trigonal selenium in P3_121, trigonal was studied in DFT-PBEsol (remark: doubtful: it relaxed to a cell whose proportions differ from the given one's by over 8%), where its V/N equals 24 Å3/atom. When Se (P3121) is measured, the volume is 27.10 Å³/atom (diffraction).

Within DFT (LDA), orthorhombic MnFePtNi in Pmmm, orthorhombic ((001) biaxial strain, ε = -1.2%) is found to have a first-shell Pt bond distance (max.) of 2.563 Å and a lattice strain perpendicular to the (001) planes of 1.174 %.